{"formula": "CaYPd4Si2P2", "sg": "P4mm", "xc": "hybrid DFT (HSE06)", "DOS near EF (about ±0.2 eV) [states/eV per atom]": 0.286}
{"formula": "stannite copper manganese tin sulfide", "case": "uniaxially strained by +1% along [001]", "xc": "DFT-LDA", "DOS near EF (about ±0.2 eV) [states/eV per atom]": 0.177, "spin polarization near the Fermi level [%]": 27.87, "maximum site-projected spin moment [Bohr magnetons]": 4.175, "expt.": "unstrained Cu2MnSnS4 (I-42m): ordered moment 4.28 μB (single crystal, for Mn, 2 K, single-crystal neutron diffraction)"}
{"formula": "GaAlAsBi", "sg": "Pmn2_1", "xc": "r2SCAN+rVV10", "DOS near EF (about ±0.2 eV) [states/eV per atom]": 0.018}
{"formula": "V2MoSeTe5", "sg": "Cm", "xc": "r2SCAN+rVV10", "DOS near EF (about ±0.2 eV) [states/eV per atom]": 0.363, "spin polarization near the Fermi level [%]": -71.41, "maximum site-projected spin moment [Bohr magnetons]": 1.211}
{"formula": "Ag7Sn2", "sg": "P-3m1", "case": "in the unit cell of Ag7Al2", "xc": "MS0", "DOS near EF (about ±0.2 eV) [states/eV per atom]": 0.219}
{"formula": "W2GaC", "sg": "P6_3/mmc", "case": "in the unit cell of Cr2GaC", "xc": "MS1", "DOS near EF (about ±0.2 eV) [states/eV per atom]": 0.444}
{"formula": "W3Si2", "sg": "P4/mbm", "case": "on the lattice of Nb3Si2", "xc": "DFT (PBEsol)", "DOS near EF (about ±0.2 eV) [states/eV per atom]": 0.663, "Voigt–Reuss–Hill shear modulus [GPa]": 59.05, "E_VRH [GPa]": 158.6, "elastic stiffness coefficient c11 [GPa]": 233.5, "elastic stiffness coefficient c12 [GPa]": 152.8, "elastic stiffness coefficient c13 [GPa]": 140.4}
{"formula": "Sc3Sn3Si2", "sg": "P-62m", "case": "+1.8% shear deformation between [1-100] and [11-20]", "xc": "DFT (r2SCAN)", "DOS near EF (about ±0.2 eV) [states/eV per atom]": 0.516, "energy difference ΔE with respect to the unstrained lattice [meV/atom]": -0.504, "stress in shear [GPa]": -0.244}
{"formula": "Pd5Au", "sg": "C2/m", "xc": "DFT-LDA", "DOS near EF (about ±0.2 eV) [states/eV per atom]": 1.855}
{"formula": "CaCoNiGe2", "sg": "I-4m2", "case": "-2% biaxial strain in the (001) plane", "xc": "DFT (PBEsol)", "DOS near EF (about ±0.2 eV) [states/eV per atom]": 0.701, "spin polarization near the Fermi level [%]": 9.42, "maximum site-projected spin moment [Bohr magnetons]": 0.302, "energy difference ΔE with respect to the unstrained lattice [meV/atom]": 5.389, "average in-plane normal stress (+ tensile, − compressive) [GPa]": -2.399}
{"formula": "Ru3Pt2Ag", "sg": "Cm", "xc": "DFT (PBEsol)", "DOS near EF (about ±0.2 eV) [states/eV per atom]": 1.133}
{"formula": "Ti3Rh2In3", "sg": "P-62m", "xc": "LAK", "DOS near EF (about ±0.2 eV) [states/eV per atom]": 0.442}
{"formula": "Pt5Ni4Co", "sg": "P4/mmm", "xc": "optB88-vdW", "DOS near EF (about ±0.2 eV) [states/eV per atom]": 1.420, "spin polarization near the Fermi level [%]": -44.44, "maximum site-projected spin moment [Bohr magnetons]": 1.804}
{"formula": "Hf6TlGaN", "sg": "F-43m", "xc": "LAK", "DOS near EF (about ±0.2 eV) [states/eV per atom]": 0.780}
{"formula": "Ti4VSn3", "sg": "I4/mmm", "xc": "PBEsol+SOC", "DOS near EF (about ±0.2 eV) [states/eV per atom]": 0.818, "maximum site-projected spin moment [Bohr magnetons]": 0.502, "highest atom-resolved orbital moment mL in absolute value [Bohr magnetons]": 0.013}
{"formula": "PtCoO2 delafossite", "xc": "DFT (r2SCAN)", "DOS near EF (about ±0.2 eV) [states/eV per atom]": 0.118}
{"formula": "Cu3BiSe4", "sg": "P-43m", "case": "in the unit cell of Cu3BiS4", "xc": "PBEsol+D3(BJ)", "DOS near EF (about ±0.2 eV) [states/eV per atom]": 0.435}
{"formula": "CsCl-type RhIn", "sg": "Pm-3m", "case": "+1% equibiaxial strain in (110)", "xc": "DFT (r2SCAN)", "DOS near EF (about ±0.2 eV) [states/eV per atom]": 0.559, "mean Fermi velocity ⟨vF⟩ [10⁵ m/s]": 4.011, "energy difference ΔE with respect to the unstrained lattice [meV/atom]": 1.753, "average in-plane normal stress (+ tensile, − compressive) [GPa]": 2.030}
{"formula": "BaYMn2O6", "sg": "P4/mmm", "xc": "DFT (PBEsol)", "DOS near EF (about ±0.2 eV) [states/eV per atom]": 0.150, "spin polarization near the Fermi level [%]": 51.69, "maximum site-projected spin moment [Bohr magnetons]": 3.108, "Voigt–Reuss–Hill shear modulus [GPa]": 101.9, "E_VRH [GPa]": 257.2, "elastic stiffness coefficient c11 [GPa]": 305.9}
{"formula": "Pt2Si", "sg": "I4/mmm", "case": "+1.2% biaxial strain in the (100) plane", "xc": "DFT (r2SCAN)", "DOS near EF (about ±0.2 eV) [states/eV per atom]": 0.233, "mean Fermi velocity ⟨vF⟩ [10⁵ m/s]": 11.44, "energy difference ΔE with respect to the unstrained lattice [meV/atom]": 3.439, "average in-plane normal stress (+ tensile, − compressive) [GPa]": 2.824}
{"formula": "HfIrSi", "sg": "P-62m", "case": "on the lattice of TiIrSi", "xc": "DFT (r2SCAN)", "DOS near EF (about ±0.2 eV) [states/eV per atom]": 0.393}
{"formula": "FeIr2Al4", "sg": "I4/mmm", "xc": "DFT (r2SCAN)", "DOS near EF (about ±0.2 eV) [states/eV per atom]": 0.248, "Voigt–Reuss–Hill shear modulus [GPa]": 112.1, "E_VRH [GPa]": 281.4, "elastic stiffness coefficient c11 [GPa]": 315.7, "elastic stiffness coefficient c12 [GPa]": 123.6, "elastic stiffness coefficient c13 [GPa]": 125.7}
{"formula": "1T-silicon ditelluride", "case": "uniaxially strained by -1.2% along [1-100]", "xc": "rVV10", "DOS near EF (about ±0.2 eV) [states/eV per atom]": 0.514, "mean Fermi velocity ⟨vF⟩ [10⁵ m/s]": 5.084, "energy difference ΔE with respect to the unstrained lattice [meV/atom]": 0.751, "uniaxial normal stress (compression negative) [GPa]": -0.721}
{"formula": "CoNi2Al3", "sg": "P-3m1", "xc": "r2SCAN+rVV10", "DOS near EF (about ±0.2 eV) [states/eV per atom]": 0.641}
{"formula": "RaIrPdSe6", "sg": "P-6m2", "xc": "DFT (PBEsol)", "DOS near EF (about ±0.2 eV) [states/eV per atom]": 0.564}
{"formula": "SrNbF6", "sg": "Fm-3m", "case": "uniaxially strained by -3.6% along [110]", "xc": "DFT-LDA", "DOS near EF (about ±0.2 eV) [states/eV per atom]": 1.634, "energy difference ΔE with respect to the unstrained lattice [meV/atom]": 1.367, "uniaxial normal stress (compression negative) [GPa]": -0.612}
{"formula": "Pd5In", "sg": "C2/m", "xc": "optB88-vdW", "DOS near EF (about ±0.2 eV) [states/eV per atom]": 0.871}
{"formula": "TaRu2Al5", "sg": "I4/mmm", "case": "at 6 GPa", "xc": "DFT (PBEsol)", "DOS near EF (about ±0.2 eV) [states/eV per atom]": 0.628, "Voigt–Reuss–Hill shear modulus [GPa]": 95.69, "E_VRH [GPa]": 242.8, "elastic stiffness coefficient c11 [GPa]": 311.1, "elastic stiffness coefficient c12 [GPa]": 77.73, "elastic stiffness coefficient c13 [GPa]": 141.1}
{"formula": "TaNb2W3Al2", "sg": "C2", "xc": "DFT-LDA", "DOS near EF (about ±0.2 eV) [states/eV per atom]": 0.983}
{"formula": "Zr4Ti2VBi", "sg": "Amm2", "xc": "vdW-DF", "DOS near EF (about ±0.2 eV) [states/eV per atom]": 1.314}
{"formula": "MgMn2SeTe2", "sg": "Immm", "xc": "MVS", "remark": "not the ground state", "DOS near EF (about ±0.2 eV) [states/eV per atom]": 0.029, "spin polarization near the Fermi level [%]": 15.97, "maximum site-projected spin moment [Bohr magnetons]": 4.459}
{"formula": "ordered Hf0.5Ti0.5SeTe", "sg": "Cm", "xc": "r2SCAN+D3(BJ)", "DOS near EF (about ±0.2 eV) [states/eV per atom]": 0.222, "Voigt–Reuss–Hill shear modulus [GPa]": 20.77, "E_VRH [GPa]": 50.72, "ν (Hill average)": 0.221}